Calculated properties

- B2S3 (R-3): HSE06 theoretical least direct gap 1.86 eV
- (100)-oriented PbIn16Se7S16 surface (Cmm2): r2SCAN (remark: perhaps lowered by a distortion) surface energy 0.44 J/m2
- Th11O12Te10 (I4/mmm), face: (1 1 12): r²SCAN+rVV10 mean surface energy of the equilibrium shape 0.54 J/m², share of the equilibrium shape on its main form of face 66 %, flatness of the equilibrium shape 4.02, elongation of the equilibrium shape 1, sphericity of the equilibrium shape 0.68, formation energy of a 5 nm particle -2.920 eV per atom
- (112)-oriented TaZnGa2 surface (I-4m2): r2SCAN work function 4.26 eV
- LiBaYTe3 (Cmcm): r2SCAN density 5.22 g/cm³, cohesive energy 4.17 eV/atom
- In3Hf6N4 (P-6m2): r2SCAN net magnetic moment 0.00 μB/atom
- Sr4GeS2 (I4_1/amd): r2SCAN formation energy -1.60 eV/atom
- potassium bismuthate (R-3): r2SCAN net magnetic moment 0.00 μB/atom
- (100)-oriented Li2WReN4 surface (Pmma), sites: 1: RPA, on RPBE's structures adsorption energy of Cl in the RPA -0.16 eV
- NiPt2 (P-3m1), (0001) surface: r²SCAN+rVV10 work function 5.11 eV
- (010)-oriented Cu2HgSiO4 surface (Pmn2_1): r2SCAN surface energy 0.32 J/m2
- dolomite-type MgSn(BO3)2: r2SCAN bulk modulus 154 GPa
- SrCuScS3 (Cmcm): r2SCAN net magnetic moment 0.00 μB/atom
- (0001)-oriented Ca3CrN3 surface (P6_3/m), non-spin-polarized: r2SCAN surface energy 0.82 J/m2
- WMoO6 (P-1): r²SCAN+U+rVV10 shear modulus 52 GPa, Young's modulus 115 GPa
- GdBi17Te17Se18S (Cm): r²SCAN+rVV10 (remark: the magnetic order is undecided) largest atomic moment 6.99 μB, magnetisation 0.05 T, lead of parallel spins over the best other order 0.0 meV per magnetic atom
- cubic BaFeO3 (Pm-3m): two-component LDA positron lifetime in the perfect crystal 130 ps
- FeNiSi4 (P4/mmm): r2SCAN shear modulus 72 GPa, Young's modulus 191 GPa
- bismuth selenide (Pmma), non-spin-polarized: r²SCAN+rVV10 volume 28.9 Å³/atom; vs expt.: Bi2Se3 (R-3m): volume = 28.38 Å³/atom (diffraction)
- PdBi2 (Fm-3m): r2SCAN formation energy -0.21 eV/atom
- RhCu3H (P3m1): r2SCAN volume 10.2 Å³/atom
- BaAl2Te4 (P2/m): r²SCAN with spin-orbit coupling share of Rashba's pattern in the conduction edge's spins in r2SCAN 0.00 %, valley splitting of the valence edge in r2SCAN 0.000 meV
- Ga(OH)2Cl (P1): r2SCAN shear modulus 22 GPa, Young's modulus 58 GPa
- Cs2CaLa2Ti4O13 (Cmc2_1): r2SCAN volume 13.9 Å³/atom
- (331)-oriented PaRu2In surface (Fm-3m): r²SCAN+rVV10 work function 3.94 eV
- Sc6TeO12 (R-3): HSEsol theoretical band gap 5.66 eV
- NbV4O4 (C2/m): r2SCAN volume 10.3 Å³/atom
- Zr3RuOs2B3 (Pmma): r2SCAN formation energy -0.73 eV/atom
- Zr6N (P-31m): r2SCAN volume 20.7 Å³/atom
- KHf3O2N2 (R-3m): r²SCAN+rVV10 net magnetic moment 0.00 μB/atom
- U(HPO3)2 (P-3m1): r²SCAN+rVV10 formation energy -2.27 eV/atom
- γ-titanium aluminide (P4/mmm): r2SCAN density 3.86 g/cm³, energy above competing phases -22 meV/atom, cohesive energy 4.58 eV/atom, states at Fermi level 0.76 per eV per atom; vs expt.: TiAl (L1_0, P4/mmm): cohesive energy = 4.51 eV per atom; TiAl (γ, L1_0, P4/mmm): density = 3.837 g/cm³